First-principles data

1. Be1 O3 Si1 (Aem2, No. 39): PBE0 calculated smallest direct gap 8.50 eV, calculated density 2.67 g/cm³
2. elpasolite Cs2LiYCl6 (Fm-3m, No. 225): DFT (PBE) calculated density 3.19 g/cm³, decomposition energy ΔEd (compound minus competing phases) 0 meV per atom, E_coh 3.76 eV/atom; vs observed: density 3.31 g/cm³
3. α-Gd2S3: r²SCAN+rVV10 mean atomic volume 22.0 Å3/atom; vs observed: volume 22.06 Å³/atom (293 K, diffraction)
4. As2 Ta3 Te2 (R-3m, No. 166): r²SCAN+rVV10 formation energy -0.53 eV/atom